Calculated properties

At the r²SCAN level, Au6Sn2Bi3Sb (Amm2) (-0.8% uniaxial strain along [001]) shows a longest distance from Bi to its first shell of neighbours of 3.095 Å and a mean transverse strain of 0.143 %.
According to mBEEF, Ga2 La1 Pd2 Pt1 (Cmmm, orthorhombic) (ε_biax = -1.2% in the (010) plane) has a calculated band gap of 0.00 eV.
At the GGA-PBEsol level, Al5 Ir1 Ta2 (C2/m, monoclinic) (+3.6% uniaxial deformation along [010], cell otherwise fixed) shows a density of states within about 0.2 eV of the Fermi level of 0.560 states/eV per atom, an energy relative to the unstrained cell of 15.93 meV/atom and a uniaxial stress, positive in tension of 8.587 GPa.
At the EAM (force field) level, r-TiAl2 (ε_biax = -1.5% in the (001) plane) shows an energy relative to the unstrained cell of 4.177 meV/atom and a mean in-plane stress, positive in tension of -2.796 GPa.
At the HSE level, Mg7 S2 Se2 Te3 (R3m, rhombohedral) (ε_biax = -0.75% in the (11-20) plane) shows a strain normal to the (11-20) plane of 0.675 %.
According to vdW-DF-C09, Al6 Pt1 Rh5 (Cmmm, orthorhombic) has an energy of formation of -1.05 eV/atom.
According to GGA-PBEsol, Al1 Lu1 Pt2 (Fm-3m, cubic) (remark: without LO-TO splitting) has a top optical phonon of 214 cm-1.
According to HSE, Ag6 Bi1 Co3 Sn2 (P3m1, trigonal) (remark: doubtful) has a net moment of 0.51 μB/atom.
At the TASK level, PdFe5B2 (Immm) (spins ferromagnetic) shows a density of states within about 0.4 eV of the Fermi level of 0.526 states/eV per atom, a spin polarisation near the Fermi level of -43.11 % and a largest spin moment on one atom of 2.778 μB.
According to DD-r2SCANH+SOC, Au2 P1 Rb1 Se4 (I222, orthorhombic) (ε_biax = +2.25% in the (001) plane) has a calculated smallest direct gap of 2.809 eV.
At the HSE06+D3(BJ) level, Nb1 S8 Sn2 Ti1 (P3m1, trigonal) shows an energy of formation of -0.97 eV/atom.
According to vdW-DF3-opt1, GST-124 (I-4m2, tetragonal) has an energy of formation of 0.00 eV/atom. As measured, GeSb2Te4 (layered tetradymite-like, R-3m) has a formation enthalpy of -79.14 kJ/mol (298 K, silver-saturated, extrapolated from 455-505 K, EMF of galvanic cells).
At the HSE level, In3Al2Sb5 (R3m) shows an onset of strong absorption (10 per μm) of 1.995 eV, a reflectance at 589 nm of 40.87 %, a refractive index at 589 nm of 4.426, an extinction coefficient at 589 nm of 0.706, a refractive index at 193 nm of 0.886 and an extinction coefficient at 193 nm of 2.309.
At the HSE12s level, Cu1 P2 U1 (I4/mmm, tetragonal) (under biaxial strain of +4.5% in the (001) plane, other dimensions fixed) shows a net moment of 0.51 μB/atom. In experiments on Cu1 P2 U1 (I4/mmm), the net moment is 0.245 μB/atom (by magnetic measurements, on a single crystal).
At the optB88-vdW level, Ag1 Al2 Cu2 Ir1 (Fmm2, orthorhombic) shows an energy of formation of -0.03 eV/atom.
At the rVV10 level, C6H14O5 (C2, monoclinic) (under 1.5 GPa) shows a volume of 7.2 Å³/atom. Experiment gives C6H14O5 (C2) at ambient pressure a volume of 7.92 Å³/atom (296 K, diffraction).
At the PET-MAD-S 1.6 (machine-learned potential) level, Ba1 Bi1 Cd1 F1 (P4/nmm, tetragonal) shows a bulk modulus of 36 GPa.
According to revTPSS, Ti3NbN (Pm-3m) has a density of states within about 0.2 eV of the Fermi level of 0.569 states/eV per atom.
At the SevenNet-0 (machine-learned potential) level, MoRh6Sn (P4/mmm) (-2% biaxial strain in the (001) plane) shows a volume of 14.9 Å³/atom.
At the OFR2 level, Au2 Co2 O6 Te1 (C2/m, monoclinic) (in the unit cell of Ag2Co2TeO6) shows a largest spin moment on one atom of 2.586 μB.
According to LAK, Hg1 Pb4 S3 Se2 (I4/mmm, tetragonal) has an energy of formation of -0.57 eV/atom.
At the HSE level, Fe3Co6Ni2Pd4 (Cm) (Cm order with 67% unlike pairs) shows a calculated band gap of 0.00 eV.
At the SCAN level, MgYAu2 (P63/mmc) shows a density of states within about 0.2 eV of the Fermi level of 0.598 states/eV per atom.
At the r²SCAN level, Au1 Ca1 Cu1 Sn2 (P2/c, monoclinic) shows a volume of 22.8 Å³/atom.
At the r2SCAN+D3(BJ) level, C4H8N3O4As (P1) (at 2 GPa) shows a volume of 8.7 Å³/atom.
According to GGA-PBEsol, Al1 Fe4 Si3 (P4/mmm, tetragonal) has a density of states within about 0.2 eV of the Fermi level of 0.446 states/eV per atom.
At the rVV10 level, Cl1 I1 Zr1 (P1, triclinic) (P1 configuration) shows a bulk modulus of 27 GPa.
At the PBEsol+DMFT level, Be1 Ca1 Fe1 O6 Sr1 (F-43m, cubic) shows a largest lasting moment of a d shell in the paramagnet of 2.629 μB and a largest instantaneous moment of a d shell of 2.932 μB.
According to N12, Al5 Ni1 Ru4 (C2/m, monoclinic) has a volume of 12.8 Å³/atom.
At the DFT-LDA level, Sn2GeC (P-6m2) shows a calculated band gap of 0.00 eV.
At the MACE-MPA-0 (machine-learned potential) level, In1 Te4 Zr2 (P2/m, monoclinic) shows a shear modulus (Hill average) of 16.34 GPa, a Young's modulus (Hill average) of 39.16 GPa, a Poisson's ratio (Hill average) of 0.199, a longitudinal speed of sound in a polycrystal of 2.774 km/s, a transverse speed of sound in a polycrystal of 1.701 km/s and an elastic Debye temperature of 172.7 K.
At the HSE level, Ca5 Ga4 Ge1 (P4/mmm, tetragonal) shows a volume of 24.7 Å³/atom.